Simulation summary

Task: estimate the r2SCAN result for B1 Co6 P2 in P6̄2m.
Answer: cell volume per atom 9.9 Å^3/atom

Q: What does r2SCAN give for Be1 Mo1 N2 in Pnnm?
A: The cell volume per atom is 8.8 Å^3/atom.

Q: What does r2SCAN+U+rVV10 give for I3 Li1 Mn1 in R3c?
A: The cell volume per atom is 30.8 Å^3/atom.

Q: What does r2SCAN give for Cs2 Mg3 O10 Sn3 in C2/m?
A: The cell volume per atom is 15.2 Å^3/atom.

Q: What does r2SCAN give for Al4 Tc1 in Cm?
A: The cell volume per atom is 15.1 Å^3/atom.

Task: estimate the r2SCAN result for Hf1 Rh3 in Pm3̄m.
Answer: cell volume per atom 15.0 Å^3/atom
In the lab, Hf1 Rh3 (Pm-3m) shows a volume of 14.96 Å³/atom (diffraction).

Q: What does PBE give for Co2 Si2 Tb1 in I4/mmm?
A: The cell volume per atom is 14.8 Å^3/atom.
Experiment gives Co2 Si2 Tb1 (I4/mmm) a volume of 14.82 Å³/atom (diffraction).

Task: estimate the r2SCAN+rVV10 result for calcium thioaluminate in Pc.
Answer: cell volume per atom 23.3 Å^3/atom

Task: estimate the PBE result for In2 Mg2 Te5 in P2₁.
Answer: cell volume per atom 36.4 Å^3/atom

Task: estimate the r2SCAN result for Li2PdF5 in Cc.
Answer: cell volume per atom 13.3 Å^3/atom

Q: What does r2SCAN+U give for Cs3 Ni1 O6 in P1̄?
A: The cell volume per atom is 22.7 Å^3/atom.

Q: What does r2SCAN+rVV10 give for C8 Cs1 P1 in P2₁/m?
A: The cell volume per atom is 15.4 Å^3/atom.

Q: What does r2SCAN give for Cs2 H5 Rh1 in P4₂nm?
A: The cell volume per atom is 23.4 Å^3/atom.

Task: estimate the PBE result for LiTl2TaS4 in Ama2.
Answer: cell volume per atom 26.9 Å^3/atom

Q: What does PBE give for Os2 Ta5 W2 in C2/m?
A: The cell volume per atom is 16.8 Å^3/atom.

Q: What does r2SCAN+rVV10 give for Bi2Se3 in R-3c (no spin)?
A: The cell volume per atom is 30.9 Å^3/atom.
Experimentally, Bi2Se3 (R-3m) has a volume of 28.38 Å³/atom (diffraction).

Task: estimate the r2SCAN result for TlYI4 in P21/c.
Answer: cell volume per atom 44.3 Å^3/atom

Task: estimate the r2SCAN result for Al1 Na3 P2 in Ibam.
Answer: cell volume per atom 22.3 Å^3/atom
Measurements on it find a volume of 22.63 Å³/atom (diffraction).

Q: What does r2SCAN give for Na3Hg in Fm-3m?
A: The cell volume per atom is 27.4 Å^3/atom.

Q: What does PBEsol give for Li1 S2 Sm1 in R3̄m?
A: The cell volume per atom is 20.6 Å^3/atom.

Q: What does r2SCAN give for B1 Ir1 Ni1 in Fdd2?
A: The cell volume per atom is 11.1 Å^3/atom.

Q: What does PBE give for Ir5 La3 Si1 in C2/m?
A: The cell volume per atom is 19.0 Å^3/atom.

Q: What does r2SCAN give for MnCr5O16 in P21/c?
A: The cell volume per atom is 13.6 Å^3/atom.

Task: estimate the r2SCAN result for Be1 Mn2 in I4/mcm (spin polarization neglected).
Answer: cell volume per atom 9.3 Å^3/atom